According to PBE, Sc2MnRh5B2 (space group P4/mbm) has a volume of 13.4 Å³ per atom. Experimentally, it has a volume of 13.43 Å³/atom (diffraction).
At the PET-OMat-S (machine-learned potential) level, tetragonal spinel ZnV2O4 (remark: doubtful) shows a lowest optical phonon at the zone centre (negative if imaginary) of 164.1 cm⁻¹.
According to r2SCAN, YAgSTe (space group Pmm2) (under biaxial strain of +2% in the (001) plane) has a lattice constant a of 4.514 Å, a lattice constant b of 5.259 Å, a lattice constant c of 4.456 Å, a density of 5.594 g/cm³, a mean distance to the nearest neighbour of 2.686 Å and a shortest distance from Ag to its first shell of neighbours of 2.574 Å.
At the MACE-MPA-0 (machine-learned potential) level, Pt4SiGe3 (space group Pm) shows a bulk modulus of 155 GPa.